DFT results

ordered AlSb0.25As0.75 (P3m1) by PBEsol => hole mass (harmonic mean over directions) 0.261 m_e, shear modulus (Hill average) 34.61 GPa, Young's modulus (Hill average) 88.39 GPa, elastic constant C11 116.8 GPa, elastic constant C12 45.07 GPa, elastic constant C13 33.60 GPa
GePdPtSi (Pc), 2 + 2 superlattice by r2SCAN => theoretical band gap 0.0 eV
CNTaV (Pmn2_1), 1 + 1 superlattice by revTPSS => density of states within about 0.4 eV of the Fermi level 0.602 states/eV per atom
O2Sr (Cmcm) by SevenNet-0 (machine-learned potential) => volume 18 Å³ per atom; vs expt.: O2Sr (I4/mmm): volume 13.76 Å³/atom (diffraction)